First-principles data

## Ni3Ir3Hf2 (Pmmm)
MACE-MPA-0 (machine-learned potential) results
volume: 14.5 A^3/atom

## InTe (P63/mmc)
r²SCAN results
volume: 30.6 A^3/atom
measured: InTe (Fm-3m): volume = 29.22 Å³/atom (diffraction)